{"compound": "orthorhombic dicadmium stannate", "system": "thallium incorporated on the cadmium sublattice (Tl_Cd), 1 out of 8", "method": "hybrid DFT (HSE06)", "calculated widest gap near the Fermi level [eV]": 1.135, "calculated gap between filled and empty levels [eV]": 0.000}
{"compound": "Zr6C3N2", "space_group": "C2/m", "system": "neutral C vacancy (site 1 of 2), 33-atom cell, from the pure elements", "method": "DFT (LDA)", "remark": "doubtful: it includes the strain energy of another functional's geometry", "formation energy [eV]": 2.72}
{"compound": "cubic Cl6 Cs1 K1 Na1 U1", "space_group": "No. 216", "method": "DFT (r2SCAN)", "volume [Å³/atom]": 32.1}
{"compound": "trigonal P1 Te2 Y3", "space_group": "No. 164", "system": "(10-10) face, 10.7 Å thick film", "method": "hybrid DFT (HSE06)", "density of states within about 0.2 eV of the Fermi level [states/eV per atom]": 0.429}
{"compound": "tetragonal intermetallic VRuGa", "space_group": "No. 107", "system": "(100) face, 10.5 Å thick film", "method": "SG4", "remark": "doubtful: it includes the strain energy of another functional's geometry", "surface energy [J/m2]": 2.72}
{"compound": "orthorhombic Ca2CdSb2 (calcium cadmium antimonide)", "space_group": "No. 62", "system": "(010) face, 9.2 Å thick film", "method": "DFT (r2SCAN)", "ionization potential [eV]": 4.22}
{"compound": "orthorhombic As1 C1 Mo3", "space_group": "No. 63", "method": "DFT (r2SCAN)", "formation energy [eV/atom]": -0.10}
{"compound": "trigonal Sr3TiAl2O9 (strontium titanium aluminum oxide)", "space_group": "No. 164", "system": "tin incorporated on the aluminum sublattice (Sn_Al), 1 out of 6", "method": "DFT (r2SCAN)", "density of states within about 0.4 eV of the Fermi level [states/eV per atom]": 0.497}
{"compound": "orthorhombic antimony thiophosphate", "space_group": "No. 20", "system": "(110) face, 10.9 Å thick film", "method": "hybrid DFT (HSE06)", "remark": "doubtful: the cells may differ in a second way, such as a distortion that only some of them made, so their differences needn't come from the stated change", "surface energy [J/m2]": -0.20}
{"compound": "ilmenite-type calcium metastannate", "system": "palladium incorporated on the calcium sublattice (Pd_Ca), 1 out of 6", "method": "hybrid DFT (HSE06)", "calculated widest gap near the Fermi level [eV]": 3.120, "calculated gap between filled and empty levels [eV]": 3.120, "net spin moment of the cell [μB]": 2, "largest spin moment on one atom [μB]": 1.420, "experiment": "undoped CaSnO3 (R-3): band gap 4.4 eV (powder, optical absorption)"}
{"compound": "trigonal Ga1 In1 Se1 Te1", "space_group": "No. 156", "system": "isolated sheet, 3 layers thick", "method": "HSE06+D3", "calculated smallest direct gap [eV]": 0.702}
{"compound": "D023 MgAg3", "system": "(100) face, 10.2 Å thick film", "method": "EAM (force field)", "surface energy [J/m2]": 0.80}
{"compound": "monoclinic Pt1 S2 Se2 Sn1", "space_group": "No. 12", "method": "mTASK", "calculated band gap [eV]": 1.35}
{"compound": "tetragonal intermetallic TiVZn4", "space_group": "No. 123", "system": "(110) face, 5.8 Å thick film", "method": "WC", "remark": "doubtful: it includes the strain energy of another functional's geometry", "surface energy [J/m2]": 2.20}
{"compound": "cubic intermetallic Sc2RuCo", "space_group": "No. 225", "method": "DFT (r2SCAN)", "volume [Å³/atom]": 15.6}
{"compound": "hexagonal intermetallic Ru3Ir", "space_group": "No. 187", "system": "(11-20) face, 6.7 Å thick film", "method": "DFT (PBEsol)", "density of states within about 0.2 eV of the Fermi level [states/eV per atom]": 1.282}
{"compound": "monoclinic As1 In5 P4", "space_group": "No. 12", "system": "neutral indium monovacancy (V_In) (site 1 of 3), supercell of 30 atoms", "method": "DFT (LDA)", "density of states within about 0.4 eV of the Fermi level [states/eV per atom]": 0.543}
{"compound": "orthorhombic Co1 Hf3 Nb2 Sb2 Ti1", "space_group": "No. 38", "method": "MACE-MPA-0 (machine-learned potential)", "transverse speed of sound in a polycrystal [km/s]": 2.337, "elastic Debye temperature [K]": 291.4}
{"compound": "stibnite antimony(III) sulfide", "system": "tungsten incorporated on the antimony sublattice (W_Sb) (5-fold site), 1 out of 16", "method": "MACE-MPA-0 (machine-learned potential)", "remark": "doubtful: it includes the strain energy of another functional's geometry", "substitution energy [eV]": 1.15}
{"compound": "hexagonal intermetallic Au6AgSn", "space_group": "No. 187", "system": "neutral gold monovacancy (V_Au) (site 2 of 2), supercell size: 24 atoms, reference: pure elements", "method": "PET-MAD-S 1.6 (machine-learned potential)", "formation energy [eV]": 0.26}
{"compound": "cubic Ge4 Si3 Ta1", "space_group": "No. 215", "method": "hybrid DFT (HSE06)", "remark": "doubtful: it includes the strain energy of another functional's geometry", "energy of mixing from SiGe and TaGe in the F-43m structure [meV/atom]": 168.3}
{"compound": "Ca2ScSbO6", "space_group": "P21/c", "system": "(010) surface, 5.6 Å film", "method": "HISS+SOC", "ionization potential [eV]": 7.07}
{"compound": "MoIr4Cu3Al4", "space_group": "C2", "system": "(100) surface, 8.1 Å film", "method": "vdW-DF3-opt1", "work function [eV]": 4.94}
{"compound": "cubic intermetallic V6RhGa", "space_group": "No. 200", "method": "TM", "density of states within about 0.4 eV of the Fermi level [states/eV per atom]": 1.090}
{"compound": "monoclinic Se4 Te2 Zr3", "space_group": "No. 12", "system": "isolated sheet, 1-layer-thick film", "method": "DFT (r2SCAN)", "remark": "doubtful: it includes the strain energy of another functional's geometry", "formation energy [eV/atom]": -1.39}
{"compound": "triclinic Rb5Co2O4 (rubidium cobalt oxide)", "space_group": "No. 2", "method": "DFT (PBEsol)", "remark": "doubtful", "calculated widest gap near the Fermi level [eV]": 0.285}
{"compound": "Mg2Au4CuSn", "space_group": "R-3m", "method": "DFT (PBEsol)", "bulk modulus [GPa]": 106}
{"compound": "hexagonal iron diboride", "space_group": "No. 194", "system": "(10-10) face, 9.6 Å thick film", "method": "DFT (PBEsol)", "density of states within about 0.2 eV of the Fermi level [states/eV per atom]": 0.402, "spin polarisation near the Fermi level [%]": -8.12, "largest spin moment on one atom [μB]": 0.796}
{"compound": "monoclinic Cd5 S2 Se2 Te1", "space_group": "No. 8", "system": "(010) face, 6.4 Å thick film", "method": "DFT (PBEsol)", "calculated band gap [eV]": 1.58}
{"compound": "güggenite (MgCu2O3)", "system": "fluorine incorporated on the oxygen sublattice (F_O) (4-fold site), 1 out of 24", "method": "DFT (r2SCAN)", "density of states within about 0.4 eV of the Fermi level [states/eV per atom]": 0.369}
{"compound": "CoRhF6", "space_group": "R-3", "system": "(11-20) surface, 9.9 Å film", "method": "HISS", "magnetic moment [μB/atom]": 0.50}
{"compound": "monoclinic intermetallic Au4Cu", "space_group": "No. 12", "system": "neutral copper monovacancy (V_Cu), gold-rich, 30 atoms/cell", "method": "DFT (LDA)", "remark": "doubtful: it includes the strain energy of another functional's geometry", "formation energy [eV]": 1.23}